With HSE06 hybrid DFT, we obtain for Cd2Ta2O7 (Fd-3m) a volume of 12.8 Å³/atom. Measurements on it find a volume of 12.71 Å³/atom (diffraction).
Calculations on Mg2FeF6 (magnesium iron fluoride) (No. 136) with r²SCAN+U yield a ρ of 3.56 g/cm³ and a formation energy with respect to competing phases of 6 meV/atom.
With r2SCAN meta-GGA, we obtain for the (11-21) surface of ThFe3Al2 (P6/mmm) a surface formation energy of 1.68 J/m².
Calculations on half-Heusler ScPtSb with r²SCANh yield a computed band gap Eg of 1.12 eV.
With r2SCAN meta-GGA, we obtain for LiCa7V8O16 (lithium calcium vanadium oxide) (No. 12) a ρ of 4.42 g/cm³, a formation energy with respect to competing phases of 41 meV/atom, an E_coh per atom of 5.78 eV/atom and a DOS at the Fermi level of 0.36 per eV per atom.
With r2SCAN meta-GGA, we obtain for MoBe8Ge4Si3P16 (I-4) (remark: the magnetic order is undecided) a magnetization M of 0.06 μB per atom.
Calculations on the (100) surface of CaBi2Se4 (P2/m) with r2SCAN meta-GGA yield a surface formation energy of 0.24 J/m².
With r2SCAN meta-GGA, we obtain for the (10-10) surface of Hf4AlC3 (P63/mmc) a vacuum work function of 3.71 eV.